Relaxed structures from a DFT study of Au on Bi's site in SrBi2Ta2O9 (Cmc21)

They can include metastable forms and reference structures, such as a clean host or a free molecule. Learned potentials proposed many of the starting structures, and made any amorphous part.

A periodic cell (AuBi35O162Sr18Ta36, charge -1, atomic moments summing to 0.9 μB), relaxed in r2SCAN:
252
Lattice="12.5713 8.3291 0 12.5713 -8.3291 0 0 0 -16.6749" pbc="T T T"
Au 5.787 1.444 -16.443
Bi 7.58 -1.288 -16.273
Bi 17.607 -1.227 -16.329
Bi 20.126 1.553 -16.295
Bi 17.596 4.308 -16.312
Bi 7.569 4.38 -16.294
O 10.461 -2.693 -15.53
O 14.675 -2.695 -15.515
O 2.139 0.063 -15.483
O 23.032 0.076 -15.522
O 10.446 2.854 -15.522
O 14.682 2.852 -15.522
O 10.863 -5.497 -15.399
O 14.37 -5.499 -15.385
O 10.889 0.051 -15.399
O 14.267 0.051 -15.402
O 10.903 5.607 -15.407
O 14.268 5.606 -15.402
O 6.307 -2.736 -15.108
O 18.849 -2.659 -15.135
O 18.867 0.094 -15.119
O 18.846 2.848 -15.106
O 6.265 -0.042 -15.027
O 6.428 2.912 -14.986
O 12.565 -7.162 -14.095
O 12.574 -1.642 -14.079
O 8.632 -1.049 -14.124
O 16.52 -0.996 -14.112
O 21.204 1.766 -14.117
O 12.573 3.913 -14.087
O 16.523 4.526 -14.128
O 8.65 4.603 -14.125
Ta 10.494 -6.929 -14.008
Sr 12.588 -4.174 -14
Ta 10.489 -1.381 -14.011
Ta 14.679 -1.38 -14.011
Ta 2.181 1.412 -13.999
Sr 12.573 1.396 -13.992
Ta 10.488 4.183 -14.017
Ta 14.675 4.18 -14.015
Sr 12.59 6.976 -13.987
O 3.975 1.773 -13.803
Bi 17.593 -4.434 -13.584
Bi 5.044 -1.546 -13.554
Bi 7.545 -4.35 -13.525
Bi 20.105 -1.571 -13.524
Bi 7.538 1.21 -13.499
Bi 17.601 1.208 -13.541
O 10.463 -2.862 -12.744
O 14.691 -2.857 -12.737
O 2.073 -0.084 -12.728
O 23.038 -0.083 -12.739
O 10.444 2.701 -12.744
O 14.684 2.694 -12.746
O 10.869 -5.605 -12.616
O 14.225 -5.597 -12.616
O 10.87 -0.053 -12.622
O 14.262 -0.056 -12.623
O 10.889 5.498 -12.621
O 14.274 5.494 -12.62
O 6.307 -2.863 -12.336
O 18.838 -2.884 -12.341
O 6.257 -0.096 -12.306
O 18.864 -0.091 -12.331
O 6.32 2.681 -12.288
O 18.839 2.683 -12.331
O 8.621 -4.553 -11.328
O 16.509 -4.579 -11.3
O 12.56 -3.913 -11.288
O 3.947 -1.775 -11.31
O 21.195 -1.776 -11.338
O 8.622 1 -11.326
O 16.516 1 -11.334
O 12.565 1.635 -11.309
O 12.566 7.174 -11.285
Sr 12.572 -6.959 -11.221
Ta 10.474 -4.177 -11.231
Ta 14.671 -4.191 -11.239
Sr 12.572 -1.402 -11.21
Ta 10.472 1.379 -11.232
Ta 14.672 1.375 -11.236
Sr 12.573 4.158 -11.205
Ta 10.472 6.925 -11.233
Ta 14.675 6.932 -11.232
Bi 17.602 -1.225 -10.764
Bi 5.013 1.563 -10.774
Bi 7.521 4.331 -10.774
Bi 17.601 4.351 -10.762
Bi 7.537 -1.217 -10.745
Bi 20.108 1.564 -10.75
O 10.444 -2.695 -9.962
O 14.681 -2.701 -9.964
O 2.114 0.073 -9.953
O 23.019 0.075 -9.961
O 10.454 2.854 -9.961
O 14.684 2.853 -9.965
O 10.873 -5.503 -9.84
O 14.252 -5.504 -9.839
O 10.874 0.054 -9.843
O 14.262 0.052 -9.845
O 10.868 5.601 -9.84
O 14.262 5.601 -9.842
O 6.301 -2.688 -9.552
O 18.837 -2.69 -9.561
O 18.868 0.085 -9.559
O 6.293 2.863 -9.557
O 18.838 2.868 -9.555
O 6.269 0.089 -9.546
O 16.519 -1.004 -8.557
O 21.192 1.775 -8.552
O 16.521 4.549 -8.558
O 12.565 -7.192 -8.523
Ta 10.472 -6.929 -8.455
Ta 14.668 -6.924 -8.454
O 12.568 -1.634 -8.526
Ta 10.468 -1.375 -8.454
Ta 14.672 -1.379 -8.46
O 8.621 -1.005 -8.549
O 3.94 1.78 -8.544
O 12.57 3.918 -8.523
Ta 10.463 4.18 -8.452
Ta 14.672 4.181 -8.457
O 8.619 4.551 -8.539
Sr 12.569 -4.153 -8.435
Sr 12.572 1.4 -8.43
Sr 12.571 6.949 -8.434
Bi 7.54 -4.349 -7.975
Bi 17.597 -4.343 -7.994
Bi 5.031 -1.562 -7.976
Bi 20.111 -1.573 -7.977
Bi 7.534 1.218 -7.988
Bi 17.6 1.203 -7.974
O 10.454 -2.857 -7.185
O 14.685 -2.857 -7.185
O 2.115 -0.076 -7.177
O 23.028 -0.08 -7.183
O 10.452 2.696 -7.184
O 14.688 2.696 -7.188
O 10.875 -5.609 -7.062
O 14.257 -5.608 -7.06
O 10.875 -0.054 -7.063
O 14.27 -0.055 -7.066
O 10.877 5.497 -7.061
O 14.27 5.498 -7.064
O 6.299 -2.872 -6.777
O 18.837 -2.872 -6.783
O 6.277 -0.097 -6.784
O 18.872 -0.096 -6.776
O 6.298 2.688 -6.8
O 18.842 2.68 -6.775
O 8.624 -4.555 -5.775
O 16.516 -4.557 -5.782
O 3.948 -1.777 -5.776
O 21.198 -1.762 -5.784
O 8.622 1 -5.766
O 16.522 1.005 -5.778
O 12.573 1.636 -5.752
O 12.574 7.186 -5.75
Ta 10.474 -4.178 -5.675
Ta 14.671 -4.178 -5.674
O 12.57 -3.918 -5.749
Sr 12.573 -1.397 -5.659
Ta 10.469 1.378 -5.678
Ta 14.674 1.379 -5.678
Sr 12.574 4.155 -5.654
Ta 10.473 6.929 -5.676
Ta 14.673 6.932 -5.675
Sr 12.573 -6.951 -5.649
Bi 7.539 -1.226 -5.212
Bi 17.605 -1.218 -5.192
Bi 5.026 1.58 -5.208
Bi 20.112 1.565 -5.193
Bi 7.542 4.335 -5.205
Bi 17.599 4.342 -5.189
O 10.454 -2.7 -4.409
O 14.691 -2.697 -4.408
O 2.112 0.073 -4.394
O 23.036 0.079 -4.404
O 10.457 2.855 -4.404
O 14.689 2.856 -4.405
O 10.88 -5.498 -4.282
O 14.261 -5.497 -4.282
O 10.879 0.059 -4.287
O 14.266 0.057 -4.289
O 10.882 5.608 -4.284
O 14.266 5.606 -4.285
O 6.297 -2.682 -3.997
O 18.864 -2.668 -4.014
O 6.275 0.091 -4.016
O 18.869 0.095 -3.995
O 6.325 2.854 -4.037
O 18.845 2.87 -3.995
O 12.58 -7.177 -2.96
O 12.565 -1.628 -2.997
O 8.632 -0.999 -3.023
O 16.519 -1.011 -2.99
O 3.95 1.788 -3.047
O 21.201 1.773 -2.999
O 12.573 3.918 -2.971
O 8.63 4.56 -3.007
O 16.521 4.55 -2.995
Ta 10.479 -6.927 -2.894
Ta 14.688 -6.922 -2.89
Sr 12.58 -4.153 -2.862
Ta 10.482 -1.374 -2.901
Ta 14.666 -1.373 -2.899
Sr 12.573 1.401 -2.877
Ta 10.474 4.181 -2.896
Ta 14.668 4.185 -2.891
Sr 12.58 6.96 -2.87
Bi 7.566 1.205 -2.515
Bi 7.547 -4.348 -2.407
Bi 17.572 -4.32 -2.387
Bi 5.015 -1.581 -2.397
Bi 20.12 -1.559 -2.428
Bi 17.603 1.211 -2.407
O 10.465 -2.856 -1.631
O 14.616 -2.835 -1.627
O 2.129 -0.075 -1.618
O 23.034 -0.083 -1.63
O 10.453 2.696 -1.627
O 14.684 2.702 -1.626
O 10.878 -5.612 -1.502
O 14.298 -5.599 -1.496
O 10.893 -0.059 -1.51
O 14.262 -0.049 -1.512
O 10.886 5.498 -1.505
O 14.266 5.505 -1.506
O 6.319 -0.124 -1.259
O 6.354 2.744 -1.321
O 6.299 -2.884 -1.213
O 18.846 -2.836 -1.227
O 18.88 -0.087 -1.219
O 18.851 2.677 -1.214
O 16.552 -4.339 -0.309
O 8.628 -4.542 -0.223
O 12.57 -3.946 -0.169
O 3.945 -1.827 -0.232
O 21.211 -1.774 -0.213
O 8.646 0.952 -0.225
O 16.517 1.015 -0.228
O 12.574 1.636 -0.191
O 12.586 7.202 -0.189
Sr 12.599 -6.931 -0.072
Ta 10.484 -4.178 -0.117
Ta 14.721 -4.173 -0.118
Ta 2.117 -1.382 -0.104
Sr 12.584 -1.416 -0.097
Ta 10.471 1.37 -0.118
Ta 14.668 1.375 -0.117
Sr 12.582 4.156 -0.097
Ta 10.489 6.934 -0.116

A periodic cell (AuBi35O162Sr18Ta36, charge +1, atomic moments summing to 0.9 μB), relaxed in r2SCAN:
252
Lattice="12.5713 8.3291 0 12.5713 -8.3291 0 0 0 -16.6749" pbc="T T T"
Bi 17.568 -1.166 -16.273
Bi 7.423 -1.105 -16.347
Bi 20.079 1.59 -16.317
Bi 17.574 4.384 -16.307
Bi 7.652 4.503 -16.287
Au 5.055 1.938 -16.094
O 10.486 -2.711 -15.508
O 14.741 -2.723 -15.512
O 2.036 0.037 -15.521
O 23.078 0.086 -15.508
O 10.423 2.858 -15.518
O 14.69 2.85 -15.508
O 10.915 -5.501 -15.409
O 14.201 -5.511 -15.399
O 14.276 0.048 -15.399
O 10.86 0.052 -15.399
O 10.888 5.605 -15.405
O 14.251 5.587 -15.415
O 6.168 0.388 -15.264
O 6.213 -2.575 -15.114
O 18.874 -2.593 -15.108
O 18.838 0.158 -15.102
O 18.849 2.931 -15.112
O 6.508 3.063 -14.868
O 3.976 1.728 -14.384
O 12.588 -1.626 -14.084
O 8.593 -0.976 -14.099
O 16.521 -0.986 -14.103
O 21.197 1.783 -14.105
O 12.553 3.91 -14.081
O 8.644 4.636 -14.122
O 16.503 4.577 -14.067
O 12.629 -7.182 -14.03
Ta 10.452 -6.911 -14.017
Ta 14.647 -6.943 -14.045
Sr 12.569 -4.137 -13.972
Ta 10.425 -1.361 -14.019
Ta 14.664 -1.372 -14.006
Sr 12.567 1.385 -13.987
Ta 10.488 4.182 -14.004
Ta 14.66 4.182 -14.008
Sr 12.573 6.955 -13.999
Bi 7.51 -4.288 -13.523
Bi 4.929 -1.556 -13.486
Bi 20.128 -1.489 -13.51
Bi 17.58 1.248 -13.503
Bi 7.507 1.271 -13.497
Bi 17.614 -4.216 -13.414
O 2.207 -0.07 -12.751
O 14.702 -2.851 -12.735
O 10.454 -2.842 -12.739
O 23.03 -0.064 -12.747
O 10.423 2.704 -12.741
O 14.674 2.703 -12.736
O 10.881 -5.598 -12.632
O 14.402 -5.614 -12.633
O 10.867 -0.052 -12.625
O 14.276 -0.052 -12.614
O 10.889 5.508 -12.616
O 14.244 5.509 -12.627
O 6.232 -0.077 -12.366
O 6.257 -2.854 -12.335
O 18.866 -2.818 -12.32
O 18.861 -0.054 -12.318
O 6.274 2.707 -12.266
O 18.842 2.71 -12.328
O 8.62 -4.532 -11.342
O 16.556 -4.467 -11.276
O 12.592 -3.947 -11.336
O 3.936 -1.799 -11.338
O 21.199 -1.749 -11.326
O 8.61 1.007 -11.315
O 16.515 1.02 -11.313
O 12.561 1.635 -11.312
O 12.591 7.219 -11.326
Sr 12.584 -6.922 -11.217
Ta 10.465 -4.172 -11.24
Ta 14.683 -4.164 -11.222
Sr 12.563 -1.401 -11.219
Ta 10.461 1.373 -11.232
Ta 14.66 1.379 -11.227
Sr 12.572 4.15 -11.205
Ta 10.475 6.938 -11.236
Ta 14.652 6.937 -11.228
Bi 7.519 -1.196 -10.768
Bi 17.589 -1.186 -10.715
Bi 5.017 1.587 -10.696
Bi 20.106 1.575 -10.743
Bi 17.586 4.34 -10.743
Bi 7.559 4.353 -10.681
O 10.487 -2.703 -9.964
O 14.664 -2.69 -9.957
O 2.124 0.087 -9.963
O 23.045 0.083 -9.961
O 10.451 2.859 -9.965
O 14.672 2.862 -9.959
O 10.872 -5.495 -9.85
O 14.286 -5.496 -9.844
O 10.875 0.054 -9.845
O 14.256 0.059 -9.839
O 10.886 5.617 -9.849
O 14.262 5.614 -9.839
O 6.292 -2.677 -9.557
O 6.264 0.106 -9.565
O 18.839 -2.667 -9.532
O 18.872 0.108 -9.537
O 6.309 2.875 -9.498
O 18.841 2.878 -9.545
O 8.62 -1.004 -8.58
O 16.511 -0.994 -8.563
O 21.194 1.778 -8.559
O 8.627 4.56 -8.569
O 12.575 -7.173 -8.525
Ta 10.469 -6.921 -8.456
O 12.57 -1.628 -8.516
Ta 10.465 -1.373 -8.456
O 3.951 1.774 -8.526
O 12.561 3.922 -8.525
Ta 10.482 4.177 -8.453
O 16.514 4.55 -8.543
Ta 14.668 -6.926 -8.444
Sr 12.568 -4.151 -8.431
Ta 14.659 -1.372 -8.447
Sr 12.565 1.396 -8.429
Ta 14.668 4.176 -8.448
Sr 12.564 6.96 -8.424
Bi 7.539 -4.328 -7.97
Bi 5.02 -1.563 -7.978
Bi 7.54 1.221 -7.958
Bi 17.596 1.232 -7.958
Bi 17.598 -4.329 -7.93
Bi 20.107 -1.545 -7.947
O 10.441 -2.851 -7.181
O 14.689 -2.849 -7.174
O 2.105 -0.08 -7.183
O 23.02 -0.07 -7.178
O 10.45 2.7 -7.18
O 14.679 2.699 -7.179
O 10.87 -5.598 -7.066
O 14.265 -5.6 -7.062
O 10.87 -0.057 -7.067
O 14.266 -0.052 -7.058
O 10.864 5.505 -7.066
O 14.253 5.5 -7.063
O 6.294 -2.863 -6.776
O 18.838 -2.856 -6.757
O 6.271 -0.103 -6.795
O 18.866 -0.077 -6.763
O 18.842 2.695 -6.77
O 6.307 2.692 -6.728
O 8.617 -4.546 -5.77
O 16.515 -4.547 -5.759
O 3.943 -1.776 -5.78
O 21.185 -1.782 -5.76
O 8.628 0.979 -5.777
O 16.518 1.02 -5.771
O 12.565 1.627 -5.751
Sr 12.56 -6.953 -5.657
Ta 10.464 -4.173 -5.675
Ta 14.664 -4.179 -5.667
O 12.565 -3.915 -5.747
Sr 12.576 -1.4 -5.651
Ta 10.473 1.369 -5.672
Ta 14.665 1.368 -5.668
Sr 12.562 4.15 -5.651
Ta 10.464 6.928 -5.672
Ta 14.666 6.921 -5.676
O 12.56 7.182 -5.742
Bi 7.533 -1.213 -5.22
Bi 17.583 -1.206 -5.188
Bi 5.012 1.566 -5.176
Bi 20.111 1.565 -5.191
Bi 7.522 4.343 -5.155
Bi 17.591 4.33 -5.208
O 10.461 -2.701 -4.388
O 14.68 -2.71 -4.386
O 2.101 0.072 -4.407
O 23.016 0.075 -4.393
O 10.439 2.845 -4.403
O 14.657 2.845 -4.401
O 10.869 -5.502 -4.286
O 14.248 -5.508 -4.292
O 10.905 0.043 -4.282
O 14.271 0.041 -4.278
O 10.864 5.6 -4.288
O 14.268 5.599 -4.286
O 6.296 -2.697 -3.999
O 18.806 -2.676 -3.988
O 6.268 0.093 -4.037
O 18.874 0.089 -3.987
O 18.832 2.869 -3.999
O 6.265 2.878 -3.913
O 12.56 -7.189 -2.962
O 8.644 -0.951 -2.998
O 16.522 -0.98 -3.014
O 3.927 1.766 -3.037
O 21.186 1.782 -3
O 12.555 3.921 -2.972
O 8.609 4.546 -3.001
O 16.511 4.505 -3.01
Ta 10.456 -6.923 -2.897
Ta 14.652 -6.939 -2.899
Sr 12.564 -4.163 -2.892
O 12.597 -1.658 -2.926
Ta 10.483 -1.367 -2.89
Ta 14.687 -1.388 -2.878
Sr 12.582 1.397 -2.869
Ta 10.459 4.173 -2.9
Ta 14.661 4.168 -2.9
Sr 12.559 6.941 -2.887
Bi 7.5 -4.327 -2.44
Bi 4.987 -1.588 -2.446
Bi 20.058 -1.574 -2.435
Bi 7.507 1.151 -2.395
Bi 17.589 1.211 -2.414
Bi 17.554 -4.433 -2.346
O 14.839 -2.891 -1.605
O 10.467 -2.85 -1.604
O 2.094 -0.088 -1.63
O 23.001 -0.061 -1.608
O 10.461 2.7 -1.621
O 14.666 2.687 -1.623
O 10.882 -5.589 -1.502
O 14.271 -5.605 -1.517
O 10.898 -0.05 -1.504
O 14.278 -0.073 -1.489
O 10.838 5.501 -1.508
O 14.252 5.488 -1.515
O 6.276 -0.213 -1.332
O 6.254 -2.907 -1.228
O 18.848 -2.934 -1.223
O 18.85 -0.107 -1.21
O 18.838 2.671 -1.225
O 6.154 2.515 -1.054
O 8.629 0.972 -0.265
O 8.616 -4.538 -0.186
O 12.646 -3.899 -0.201
O 3.929 -1.806 -0.244
O 16.52 1.012 -0.209
O 12.566 1.625 -0.169
O 12.546 7.162 -0.223
Sr 12.562 -6.972 -0.115
O 16.522 -4.806 -0.072
Ta 10.435 -4.18 -0.118
Ta 14.614 -4.193 -0.102
O 21.19 -1.771 -0.148
Sr 12.558 -1.375 -0.076
Ta 10.464 1.382 -0.119
Ta 14.669 1.379 -0.11
Sr 12.559 4.15 -0.106
Ta 10.494 6.935 -0.117
Ta 14.668 6.917 -0.131

A periodic cell (AuBi35O162Sr18Ta36, charge +3, atomic moments summing to 0.9 μB), relaxed in r2SCAN with forces of up to 0.11 eV/Å left:
252
Lattice="12.5713 8.3291 0 12.5713 -8.3291 0 0 0 -16.6749" pbc="T T T"
Au 5.729 1.184 -16.562
Bi 20.065 1.5 -16.351
Bi 7.678 4.577 -16.353
Bi 17.576 -1.256 -16.298
Bi 17.599 4.259 -16.287
Bi 7.638 -1.426 -16.237
O 10.43 -2.72 -15.496
O 14.65 -2.71 -15.497
O 2.106 0.042 -15.516
O 23.059 0.069 -15.483
O 14.712 2.834 -15.506
O 10.486 2.851 -15.515
O 10.863 -5.547 -15.363
O 14.405 -5.523 -15.38
O 10.881 0.034 -15.386
O 14.292 0.032 -15.381
O 10.919 5.588 -15.393
O 14.272 5.588 -15.403
O 6.176 -0.166 -15.175
O 4.881 2.343 -15.169
O 6.354 -2.823 -15.063
O 18.844 -2.756 -15.085
O 18.869 0.028 -15.101
O 18.822 2.776 -15.087
O 4.177 1.626 -14.274
O 12.562 -1.646 -14.06
O 16.543 -1.079 -14.09
O 8.613 -1.028 -14.096
O 12.593 3.917 -14.06
O 16.538 4.516 -14.11
O 8.642 4.578 -14.149
O 12.656 -7.203 -14.037
Ta 14.526 -6.986 -14.026
Sr 12.585 -4.15 -13.997
Ta 10.501 -1.388 -13.993
Ta 14.683 -1.381 -13.999
Sr 12.581 1.389 -13.995
Ta 22.94 1.398 -13.995
O 21.126 1.672 -14.019
Ta 10.482 4.165 -14.008
Ta 14.674 4.157 -14.008
Sr 12.574 6.886 -13.976
Bi 7.507 -4.354 -13.513
Bi 4.991 -1.641 -13.495
Bi 20.126 -1.514 -13.499
Bi 17.614 1.206 -13.525
Bi 7.607 1.128 -13.382
Bi 17.516 -4.107 -13.247
O 2.279 -0.076 -12.755
O 10.448 2.686 -12.752
O 10.477 -2.875 -12.724
O 14.707 -2.87 -12.738
O 23.085 -0.085 -12.74
O 14.68 2.688 -12.721
O 10.885 -5.63 -12.622
O 14.418 -5.635 -12.621
O 10.866 -0.068 -12.612
O 14.276 -0.062 -12.602
O 10.885 5.487 -12.609
O 14.311 5.502 -12.623
O 6.263 2.709 -12.455
O 6.309 -2.902 -12.297
O 18.838 -2.775 -12.258
O 6.254 -0.129 -12.318
O 18.888 -0.068 -12.303
O 18.812 2.679 -12.305
O 8.613 1.022 -11.433
O 8.621 -4.552 -11.298
O 16.563 -4.411 -11.27
O 12.612 -3.965 -11.335
O 3.979 -1.802 -11.305
O 21.215 -1.745 -11.336
O 16.532 1.015 -11.286
O 12.534 1.622 -11.298
O 12.622 7.194 -11.341
Sr 12.574 -6.949 -11.163
Ta 10.454 -4.196 -11.226
Ta 14.636 -4.163 -11.197
Ta 2.129 -1.411 -11.214
Sr 12.564 -1.407 -11.192
Ta 10.517 1.383 -11.221
Ta 14.695 1.362 -11.22
Sr 12.601 4.154 -11.213
Ta 10.499 6.922 -11.228
Bi 7.521 -1.288 -10.696
Bi 17.601 -1.2 -10.684
Bi 5.047 1.545 -10.677
Bi 20.102 1.548 -10.732
Bi 17.594 4.299 -10.717
Bi 7.613 4.36 -10.647
O 10.498 -2.721 -9.954
O 2.131 0.082 -9.966
O 23.073 0.072 -9.953
O 14.666 2.848 -9.952
O 10.423 2.857 -9.966
O 14.65 -2.688 -9.945
O 10.894 -5.507 -9.835
O 14.305 -5.499 -9.83
O 10.823 0.05 -9.833
O 14.259 0.054 -9.828
O 10.906 5.608 -9.843
O 14.288 5.603 -9.83
O 6.341 2.866 -9.552
O 6.295 -2.712 -9.521
O 18.862 -2.676 -9.51
O 6.27 0.078 -9.537
O 18.883 0.092 -9.509
O 18.842 2.85 -9.522
O 3.973 1.752 -8.572
O 8.639 4.566 -8.584
O 12.603 -7.183 -8.515
O 12.559 -1.62 -8.507
O 8.608 -1.059 -8.544
O 16.514 -1.012 -8.529
O 21.203 1.756 -8.533
O 12.556 3.91 -8.524
O 16.527 4.514 -8.517
Ta 10.477 -6.933 -8.442
Sr 12.573 -4.161 -8.398
Ta 10.466 -1.395 -8.434
Ta 14.661 -1.374 -8.425
Ta 2.111 1.387 -8.43
Sr 12.57 1.381 -8.409
Ta 10.506 4.171 -8.437
Ta 14.68 4.167 -8.439
Sr 12.583 6.952 -8.414
Bi 17.614 -4.333 -7.952
Bi 7.553 -4.357 -7.949
Bi 5.019 -1.577 -7.927
Bi 20.12 -1.535 -7.928
Bi 7.559 1.189 -7.925
Bi 17.59 1.218 -7.939
O 10.449 -2.868 -7.164
O 14.673 -2.861 -7.169
O 2.143 -0.095 -7.177
O 23.049 -0.08 -7.168
O 10.445 2.694 -7.178
O 14.674 2.689 -7.169
O 10.882 -5.616 -7.053
O 10.854 -0.061 -7.054
O 10.866 5.495 -7.051
O 14.266 5.488 -7.055
O 14.293 -5.617 -7.05
O 14.265 -0.056 -7.042
O 18.845 -2.869 -6.755
O 6.28 -0.121 -6.751
O 6.319 2.684 -6.774
O 6.298 -2.895 -6.744
O 18.861 -0.093 -6.742
O 18.834 2.681 -6.744
O 8.622 -4.586 -5.761
O 16.527 -4.552 -5.761
O 3.955 -1.79 -5.758
O 21.199 -1.756 -5.751
O 16.521 0.997 -5.759
Ta 10.47 -4.194 -5.655
Ta 14.675 -4.189 -5.654
O 12.565 -3.934 -5.73
O 8.616 1.003 -5.745
Ta 10.475 1.368 -5.658
Ta 14.675 1.373 -5.655
O 12.568 1.629 -5.727
Ta 10.477 6.923 -5.66
Ta 14.675 6.915 -5.66
O 12.579 7.175 -5.736
Sr 12.574 -6.957 -5.639
Sr 12.563 -1.408 -5.64
Sr 12.576 4.149 -5.637
Bi 7.549 -1.242 -5.178
Bi 17.591 -1.237 -5.198
Bi 5.035 1.57 -5.172
Bi 20.107 1.551 -5.178
Bi 7.551 4.317 -5.196
Bi 17.612 4.308 -5.205
O 10.425 -2.719 -4.38
O 14.689 -2.706 -4.39
O 2.102 0.067 -4.389
O 23.038 0.064 -4.374
O 10.456 2.849 -4.389
O 14.725 2.857 -4.386
O 10.868 -5.519 -4.266
O 14.249 -5.509 -4.273
O 10.86 0.049 -4.273
O 14.268 0.051 -4.269
O 10.882 5.594 -4.274
O 14.279 5.596 -4.274
O 6.3 -2.715 -3.979
O 18.869 -2.668 -4.019
O 6.305 0.098 -3.979
O 18.867 0.053 -3.962
O 18.835 2.846 -3.974
O 6.34 2.855 -4
O 12.543 -1.629 -2.987
O 8.627 -0.963 -2.982
O 16.518 -1.035 -2.954
O 3.935 1.802 -3.045
O 21.181 1.765 -2.97
O 12.596 3.911 -2.957
O 8.626 4.535 -2.98
O 12.564 -7.19 -2.911
Sr 12.567 -4.164 -2.857
Ta 10.483 -1.387 -2.878
Ta 14.662 -1.379 -2.89
Ta 2.103 1.392 -2.882
Sr 12.564 1.385 -2.855
Ta 23.034 1.389 -2.881
Ta 10.469 4.171 -2.885
Ta 14.655 4.165 -2.877
O 16.518 4.62 -2.916
Sr 12.579 6.945 -2.882
Bi 7.629 1.215 -2.562
Bi 20.083 -1.546 -2.515
Bi 7.551 -4.39 -2.406
Bi 17.53 -4.366 -2.373
Bi 4.991 -1.694 -2.412
Bi 17.563 1.165 -2.392
O 10.454 -2.863 -1.591
O 14.569 -2.839 -1.611
O 2.124 -0.095 -1.616
O 22.975 -0.083 -1.588
O 10.485 2.694 -1.61
O 14.723 2.694 -1.607
O 10.853 -5.614 -1.488
O 14.293 -5.607 -1.49
O 10.886 -0.063 -1.491
O 14.263 -0.058 -1.502
O 10.876 5.497 -1.495
O 14.235 5.5 -1.496
O 18.894 -2.878 -1.251
O 6.183 2.554 -1.295
O 6.323 -2.883 -1.177
O 6.427 -0.097 -1.203
O 18.876 -0.108 -1.199
O 18.83 2.658 -1.195
O 16.534 -4.319 -0.332
O 8.612 -4.57 -0.175
O 3.957 -1.846 -0.225
O 16.526 0.946 -0.21
O 8.641 0.99 -0.194
O 12.608 1.61 -0.164
O 12.547 7.192 -0.182
Sr 12.575 -6.937 -0.135
Ta 10.464 -4.198 -0.096
Ta 14.694 -4.169 -0.116
O 12.556 -3.984 -0.121
O 21.218 -1.874 -0.088
Sr 12.581 -1.422 -0.086
Ta 10.456 1.355 -0.103
Ta 14.666 1.356 -0.106
Sr 12.579 4.12 -0.087
Ta 10.551 6.929 -0.1
Ta 14.71 6.9 -0.12

A periodic cell (AuBi15O72Sr8Ta16, charge +3, net moment 1 μB), relaxed in HSE06 with forces of up to 0.20 eV/Å left:
112
Lattice="0 0 -11.1166 0 11.1055 -5.5583 12.5713 -2.7764 0" pbc="T T T"
O 10.508 8.409 -15.482
O 1.689 8.385 -15.425
O 6.335 8.311 -15.042
O 12.539 3.978 -14.132
O 8.638 4.475 -14.148
O 3.922 7.264 -14.115
Ta 10.511 4.172 -13.997
Sr 12.534 6.908 -14.025
Ta 2.064 6.98 -14.008
Bi 7.498 6.79 -13.552
Bi 4.953 3.999 -13.384
Bi 5.008 9.499 -13.442
O 10.527 2.721 -12.721
O 1.965 5.541 -12.728
O 1.684 8.329 -12.657
O 10.442 8.27 -12.731
O 1.746 2.755 -12.644
O 10.851 5.515 -12.643
O 6.133 2.529 -12.416
O 6.343 5.427 -12.34
O 6.264 8.161 -12.305
O 3.933 4.071 -11.464
O 12.561 7.221 -11.361
Sr 12.563 -1.361 -11.275
O 8.661 1.045 -11.34
O 3.94 9.329 -11.318
Ta 10.462 1.385 -11.209
Ta 2.095 4.19 -11.224
O 0.025 4.362 -11.245
O 8.67 6.463 -11.216
Sr 0.018 6.912 -11.225
Ta 10.563 6.961 -11.225
Ta 2.117 9.718 -11.232
Au 5.726 1.172 -11.007
Bi 7.556 -1.435 -10.716
Bi 7.717 4.621 -10.747
Bi 5.037 7.055 -10.704
O 2.088 0.066 -9.948
O 10.497 2.861 -9.942
O 2.108 5.644 -9.932
O 10.956 5.609 -9.871
O 1.694 8.391 -9.873
O 10.479 8.403 -9.947
O 10.873 0.015 -9.84
O 1.822 2.81 -9.841
O 6.149 -0.177 -9.653
O 4.838 2.29 -9.606
O 6.303 5.613 -9.543
O 6.247 8.408 -9.54
O 4.18 1.579 -8.753
O 8.68 4.644 -8.59
O 8.576 -1.056 -8.513
O 0.058 1.141 -8.476
Ta 1.904 1.367 -8.469
Sr 0 4.214 -8.474
Ta 10.512 4.213 -8.459
O 0.023 6.721 -8.512
O 3.937 7.395 -8.483
Ta 10.387 -1.358 -8.448
Ta 2.055 6.98 -8.442
Sr 0.015 9.77 -8.432
Bi 7.595 6.793 -7.854
Bi 4.912 9.389 -7.907
Bi 7.563 1.164 -7.786
Bi 4.962 4.226 -7.668
O 2.226 -0.032 -7.193
O 10.494 2.745 -7.188
O 2.122 5.513 -7.178
O 10.491 8.313 -7.173
O 10.889 -0.047 -7.106
O 1.816 2.74 -7.102
O 10.889 5.547 -7.082
O 1.661 8.317 -7.086
O 6.246 2.712 -6.937
O 6.285 -0.153 -6.761
O 6.27 5.551 -6.71
O 6.304 8.287 -6.707
O 8.639 1.067 -5.903
O 0.009 4.396 -5.815
O 8.643 6.669 -5.815
O 3.906 9.281 -5.819
Ta 10.52 1.401 -5.699
O 3.967 3.953 -5.747
Ta 2.061 4.187 -5.659
Sr 12.563 4.182 -5.666
Ta 10.511 6.954 -5.675
O 12.567 7.209 -5.74
Ta 2.087 9.72 -5.673
Sr -0.001 1.413 -5.624
Bi 7.496 -1.299 -5.087
Bi 5.043 1.552 -5.058
Bi 5.009 7.057 -5.073
Bi 7.615 4.311 -5.029
O 2.061 0.072 -4.407
O 10.479 2.82 -4.406
O 2.039 5.628 -4.389
O 10.86 0.062 -4.331
O 1.698 2.843 -4.324
O 10.827 5.603 -4.318
O 6.331 0.126 -3.98
O 6.378 2.837 -4.029
O 6.336 5.66 -3.977
O 3.925 1.774 -3.103
O 8.635 -0.972 -3.006
O 0.006 1.205 -2.977
Ta 10.488 -1.342 -2.89
Ta 2.088 1.414 -2.89
Sr 0.007 4.196 -2.851
Bi 7.629 1.234 -2.497
O 2.095 -0.052 -1.63
O 10.878 -0.013 -1.531
O 6.428 -0.073 -1.192
